DFT results

HSE06 gives Lu(OH)₃ (No. 1) a calculated minimum direct band gap of 6.40 eV.

HSE06 gives Cu₂BeSiSe₄ (No. 7) a calculated minimum direct band gap of 2.46 eV.

HSE06 gives KLaO2 (R-3m) a calculated minimum direct band gap of 5.24 eV, a theoretical density of 4.69 g/cm3 and an energy above the convex hull of competing phases of -101 meV atom⁻¹. In experiments on KLaO2 (R-3m), the density is 4.72 g/cm³ (α-NaFeO2 type, X-ray density).

HSE06 gives NaCuZrS₃ (No. 63) a calculated minimum direct band gap of 1.50 eV, a theoretical density of 3.85 g/cm3 and an energy above the convex hull of competing phases of -12 meV atom⁻¹. When NaCuZrS3 (Cmcm) is measured, the band gap is 1.4 eV (powder, diffuse reflectance).

HSE06 predicts that CaBi₂F₈ (No. 139) has a calculated minimum direct band gap of 5.37 eV.

r2SCAN gives RbPtH (No. 63) a calculated minimum direct band gap of 0.59 eV.

r2SCANh gives NaSrP (P-62m) a calculated minimum direct band gap of 2.25 eV, a theoretical density of 3.10 g/cm3 and an energy above the convex hull of competing phases of -84 meV atom⁻¹.

r2SCAN+U+rVV10 gives CrO(OH) (Pmn21) a calculated minimum direct band gap of 3.14 eV.

HSE06 gives Mg₃BeSe₄ (No. 121) a calculated minimum direct band gap of 3.72 eV, a theoretical density of 3.47 g/cm3 and an energy above the convex hull of competing phases of 39 meV atom⁻¹.

HSE06 predicts that Cu₂FeSnS₄ (No. 121) has a calculated minimum direct band gap of 1.52 eV. Measurements on it find a band gap of 1.5 eV.

HSE06 predicts that K10I9 (C2/m) has a calculated minimum direct band gap of 1.66 eV.

HSE06 predicts that RbTaNiAs₂ (No. 119) has a calculated minimum direct band gap of 0.36 eV.